| formula | symmetry | case | theory | result | observed |
|---|---|---|---|---|---|
| TiNbMn2Si2 | Pmn21 | - | r²SCAN | bulk modulus 145 GPa | - |
| B2 ScCu | Pm-3m | no spin | r2SCAN+rVV10 | volume 16.8 Å³ per atom | ScCu (Pm-3m): volume 17.26 Å³/atom (diffraction) |
| orthorhombic BeSi₃O₇ | Aem2, No. 39 | - | HSE | net moment 0.00 μB per atom | - |
| tetragonal LaScGe | I4/mmm, No. 139 | (0 0 1) facet | r²SCAN | work function 2.16 eV | - |